Computed values

## L21 TiFe2Sn
DFT-PBEsol results
volume: 13.2 Å3/atom
experimental value: volume = 14.01 Å³/atom (diffraction)

## orthorhombic Ba4Ni6MoO16 (space group Fmm2, orthorhombic)
PBE+U results
volume: 18.5 Å3/atom